Computed values

Ca3Cu2Hg2P4 (P-3m1) by evGW0@r2SCAN (remark: doubtful) => computed minimum direct band gap 0.667 eV
radium strontium mercury arsenide (RaSr₂Hg₆As₆) (P3̄1m) by r2SCAN meta-GGA (remark: doubtful) => density of electronic states g(E) within roughly 0.4 eV on either side of the Fermi level 0.091 states/eV per atom
Pt₂Ru₂GeSi₃ (Pm) by DFT-LDA => ΔH_f -0.63 eV atom⁻¹
platinum thallium fluoride (PtTl₂F₆) (P3̄m1) by HSE06 hybrid DFT => computed band gap 3.87 eV
C₆H₆Br₂N₂O (P1̄) by r2SCAN+D3(BJ) (remark: doubtful) => hole effective mass m_h* harmonically averaged over directions 3.849 m₀
BaTi2O5 (C2/m), at 12 GPa by rigid-ion Morse (force field) => atomic volume 12.2 Å³ per atom; vs lab value: BaTi2O5 (C2/m) at ambient pressure: volume 12.68 Å³/atom (diffraction)
In (I4/mmm) by WC => computed band gap 0.00 eV; vs lab value: band gap 0 eV (a metal, no gap)
intermetallic Zr₂Nb₂AlGa (Imma) by MACE-MPA-0 (machine-learned potential) => maximum zone-centre vibrational frequency of the computational cell 263.8 cm^-1, relative energy E_rel (reference: P4/nmm ordering) 0.968 meV atom⁻¹
intermetallic FeGa₃ (P4₂/mnm), +0.75% [100] uniaxial strain by AM05 => computed minimum direct band gap 0.644 eV
platinum nickel germanide (PtNi₃Ge₄) (Pm) by BLYP => computed band gap 0.00 eV
manganese iodide (MnI₃) (P6₃/mcm), 90° spiral magnetic order by rev-vdW-DF2 => net spin moment 0.00 μB/atom
FeSi (Pm-3m), +1.5% biaxial strain in the (111) plane, other dimensions held by r2SCAN meta-GGA => mean nearest-neighbor separation 2.361 Å, shortest Fe–neighbor distance in the first coordination shell 2.361 Å, first-shell Fe bond distance (max.) 2.393 Å
silver gold aluminum oxide (AgAu₃Al₄O₈) (R3̄m) by r2SCAN+D4 => ΔH_f -2.16 eV atom⁻¹
CdClI (P1̄), Cm site ordering, fraction of unlike pairs = 58% by HSE06+D3 => relative energy E_rel (reference: C2/m ordering) 10.55 meV atom⁻¹
Ba₄SnGe₃O₁₂ (P1) by GGA-PBEsol => hole effective mass m_h* harmonically averaged over directions 2.788 m₀
Co3Sb (Pm-3m) by r2SCAN meta-GGA => crystal density 10.18 g/cc, mean nearest-neighbor separation 2.582 Å, a 3.651 Å, Co-site bond length averaged over the 12 nearest neighbours 2.582 Å